First-principles data

Task: estimate the PBEsol result for a neutral N-on-Ge antisite in Ge3Si3N8 (P-6) (28-atom cell, from the pure elements).
Answer: defect formation energy 7.0 eV

Q: What does PBE+D3 give for a (010)-oriented SnGe2 surface (#44) (H-capped slab of thickness 6.4 Å)?
A: The EA is 3.6 eV.

Task: estimate the PBE result for an O-for-C substitution (next to 3 Nb and 2 Ta) in NbTaC2 (#187) (on 1 of 16 sublattice sites) (remark: doubtful: it includes the strain energy of another functional's geometry).
Answer: energy of substitution -1.9 eV

Task: estimate the PET-OMAD-S (machine-learned potential) result for NbTaN2 (#187).
Answer: K0 306 GPa

Task: estimate the LDA result for the (010) surface of Li2TaSbN4 (C2/m) (6.1 Å film).
Answer: calculated Eg 0.0 eV

Q: What does r2SCAN give for a (100)-oriented AlGa2As2Sb surface (#119) (8.4 Å thick)?
A: The EA is 4.0 eV.

Q: What does LDA give for a sheet of α-PbO (P4/nmm) (1 layer)?
A: The CBM effective mass is 0.46 m₀.

Task: estimate the MS2 result for Al9Fe2Ba (#191) (remark: doubtful).
Answer: DOS within ~0.4 eV of EF 0.507 states/eV per atom

Q: What does PBEsol give for Zr substituting for W (next to 4 Mo and 4 W) in WMo (Pmmm) (25% Zr)?
A: The a-axis length is 3.171 Å, the unit-cell parameter b is 4.482 Å, the cell parameter along the c axis is 9.039 Å, the avg. dopant–NN distance (8 neighbors) is 2.796 Å and the volume change per atom is 3.373 %.

Task: estimate the PBE result for Ta3HfSe3O5 (#25).
Answer: DOS within ~0.4 eV of EF 0.377 states/eV per atom

Task: estimate the PBEsol result for a neutral vacancy on the O sublattice (site 2 of 3) in TiZrBa2O6 (#225) (30-site supercell) (remark: doubtful).
Answer: net spin magnetization integrated over the cell 0.083 μB

Q: What does GFN1-xTB (tight binding) give for Al4AsP2Sb (#8)?
A: The volume is 22 A^3/atom.

Task: estimate the PET-OMat-S (machine-learned potential) result for Li4PbSe2I2 (P4/mmm).
Answer: shear modulus (VRH average) 10.77 GPa, Young's modulus (Voigt–Reuss–Hill average) 28.00 GPa, elastic constant C11 41.18 GPa, elastic constant C12 18.06 GPa, elastic constant C13 15.09 GPa and elastic constant C33 32.74 GPa

Task: estimate the PBE result for an ultrathin sheet of PtHfSeSTe2.
Answer: a-axis length 3.809 Å, unit-cell parameter b 6.345 Å, average nearest-neighbor distance 2.586 Å, height difference Δz between the highest and lowest atoms 3.460 Å, mean interatomic distance between sulfur and its 3 nearest neighbouring atoms 2.521 Å and mean interatomic distance between selenium and its 3 nearest neighbouring atoms 2.630 Å

Q: What does HSE06 give for an ultrathin sheet of B6C3SeS2?
A: The calculated maximum gap around the Fermi energy is 2.164 eV and the calculated energy of the lowest unoccupied state relative to the highest occupied state is 2.164 eV.

Task: estimate the PET-MAD-S 1.6+D3(BJ) (machine-learned potential) result for HfI4 (#13).
Answer: volume 40 A^3/atom
Measurements on HfI4 (C2/c) find a volume of 40.23 Å³/atom (diffraction).

Task: estimate the PET-OMat-S (machine-learned potential) result for a (111)-oriented Sn2Au surface (#225) (15.3 Å thick).
Answer: surface energy 0.3 J/m²

Task: estimate the r²SCAN+rVV10 result for NaK3Te2O8 (#164).
Answer: CBM effective mass 0.55 m₀

Q: What does RPBE give for a (11-20)-oriented AlInPSb surface (#160) (4.2 Å thick)?
A: The ionisation energy is 5.1 eV.

Q: What does PET-OMAD-S (machine-learned potential) give for SnSi2CGe2 (#44) (remark: without LO-TO splitting)?
A: The highest Γ-point phonon frequency is 533 cm^-1.

Task: estimate the PBEsol result for an Al-for-Si substitution (site 1 of 3) in SnSi3O8 (#47) (on 1 of 9 sublattice sites).
Answer: energy of substitution 1.1 eV

Q: What does RPBE give for the (11-20) surface of PbSiGe2 (R3m) (4.2 Å film)?
A: The calculated Eg is 0.4 eV.

Task: estimate the PBEsol result for a neutral vacancy on the Pd sublattice in PdPtGeSi (#31) (32-atom simulation cell, with respect to the elemental phases).
Answer: defect formation energy 1.5 eV

Q: What does PET-MAD-S 1.6 (machine-learned potential) give for the (11-20) surface of InGaNAs (R3m) (7.1 Å film)?
A: The surface energy is -0.1 J/m².